Computed values

tetragonal NdMn2Si2 (I4/mmm, #139), +1% uniaxial strain parallel to [001]
functional: DFT (r2SCAN)
density of states within about 0.2 eV of the Fermi level: 0.617 states/eV per atom
spin polarisation near the Fermi level: -29.26 %
largest spin moment on one atom: 2.670 μB
experimental value: unstrained NdMn2Si2 (I4/mmm): ordered moment 2.83 μB (for Nd, 1.6 K, neutron diffraction)

cubic NiAsSe (P213, #198)
functional: rSCAN
volume: 16.6 Å³/atom
experimental value: volume 16.66 Å³/atom (diffraction)

orthorhombic AgLiTa2S6 (Cmmm, #65)
functional: DFT (r2SCAN)
formation energy: -0.81 eV/atom

AlInGa2O6 (P-3m1), -1% biaxial strain in the (0001) plane
functional: hybrid DFT (HSE06)
computed smallest direct gap: 4.045 eV

monoclinic RuPtCu2Al8 (C2, #5), (001) biaxial strain, ε = +1%
functional: DFT (PBE)
longest distance from Cu to its first shell of neighbours: 2.658 Å
strain normal to the (001) plane: -1.261 %

orthorhombic BaPbHfZrO6 (Pmmm, #47)
functional: DFT (PBEsol)
volume: 14.3 Å³/atom

trigonal Na6S5O (P31m, #157), (0001) biaxial strain, ε = +1.2%
functional: RPBE
remark: doubtful
hole mass (harmonic mean over directions): 3.042 m_e

trigonal NaGaSSe (P3m1, #156), at the lattice parameters of InGaSSe
functional: PBE+D3(BJ)
mean distance to the nearest neighbour: 2.536 Å
mean distance from the Na site to its 4 nearest neighbours: 2.766 Å

orthorhombic Ti3TaSi8 (C222, #21)
functional: DFT (r2SCAN)
formation energy: -0.51 eV/atom

tetragonal ScSi2TaO8 (I-4m2, #119), -1% uniaxial strain parallel to [001]
functional: MACE-MPA-0+D3(BJ) (machine-learned potential)
volume: 10.5 Å³/atom

orthorhombic ordered In0.4Ga0.4Al0.2N (C2221, #20), +1% uniaxial strain parallel to [010]
functional: GFN1-xTB (tight binding)
volume: 14.4 Å³/atom

monoclinic ordered NiGe0.125Si0.875 (Pm, #6), +2.4% uniaxial strain parallel to [001]
functional: DFT (PBE)
remark: doubtful
energy relative to the unstrained cell: 3.658 meV/atom

orthorhombic Ta6NbC7 (Immm, #71), (001) biaxial strain, ε = +0.5%
functional: DFT (r2SCAN)
density of states within about 0.4 eV of the Fermi level: 0.310 states/eV per atom
energy relative to the unstrained cell: 1.233 meV/atom
mean in-plane stress, positive in tension: 3.520 GPa

trigonal ordered HfS1.5Se0.5 (P3m1, #156)
functional: DFT (PBEsol)
computed band gap: 0.39 eV

cubic ordered Zn0.5Cd0.5 (Pm-3m, #221), external pressure of 1 GPa
functional: CHGNet 0.3.0 (machine-learned potential)
elastic constant C11: 79.47 GPa
elastic constant C12: 79.37 GPa
elastic constant C44: 0.87 GPa

hexagonal AlV (P-6m2, #187), (0001) biaxial strain, ε = +1.5%
functional: DFT (PBE)
volume: 14.9 Å³/atom

SnGe3 (P3m1), +4.5% shear strain between [1-100] and [0001]
functional: DFT (PBE)
mean distance to the nearest neighbour: 2.546 Å
shortest distance from Sn to its first shell of neighbours: 2.620 Å
longest distance from Sn to its first shell of neighbours: 2.695 Å

cubic YTe (Fm-3m, #225), at the lattice parameters of LaTe
functional: DFT (PBE)
remark: doubtful
mean Fermi velocity: 6.386 10⁵ m/s

Pt2Al9 (P21/c)
functional: PET-OMat-S (machine-learned potential)
volume: 16.7 Å³/atom

hexagonal Re3MoTe8 (P-6m2, #187)
functional: rev-vdW-DF2
density: 9.007 g/cm³
mean distance to the nearest neighbour: 2.710 Å
lattice constant a: 3.632 Å
lattice constant c: 27.04 Å
mean distance from the Re site to its 6 nearest neighbours: 2.698 Å

zincite (ZnO), +1.2% uniaxial strain parallel to [0001]
functional: Tersoff (force field)
lowest optical phonon at the zone centre (negative if imaginary): 75.66 cm⁻¹

GeSi5N8 (I-4), +1.5% biaxial strain in the (100) plane
functional: PET-MAD-S 1.6 (machine-learned potential)
energy relative to the unstrained cell: 4.923 meV/atom
mean in-plane stress, positive in tension: 5.397 GPa

monoclinic ordered Hf0.25Zr0.5Ti0.25O2 (P2, #3), applied [010]–[001] shear of +1.5%
functional: DFT (r2SCAN)
energy relative to the unstrained cell: 0.455 meV/atom
shear stress: 0.717 GPa

trigonal ordered ZrS0.5SeTe0.5 (P3m1, #156)
functional: DFT (LDA)
density of states within about 0.2 eV of the Fermi level: 0.432 states/eV per atom